First-principles data

With LDA, we obtain for In4GaAsBi4 (Imm2, #44) an average volume per atom of 33.5 Å³ per atom.
Calculations on ZnSb2S (R3m, #160) with PBEsol+D3 yield a calculated band gap Eg of 0.22 eV.
Calculations on BaZrO3 (I4/mcm, #140) with PBEsol yield a formation energy per atom of -3.38 eV/atom. As measured, BaZrO3 (Pm-3m) has a formation enthalpy of -1780 kJ/mol (298 K, Barin's thermochemical tables).
With r²SCAN, we obtain for NaLaRuH6 (F-43m, #216) (shear strain of +6.75% between the [001] and [110] directions) an elastic strain energy of 5.240 meV atom⁻¹ and a shear stress τ of 2.295 GPa.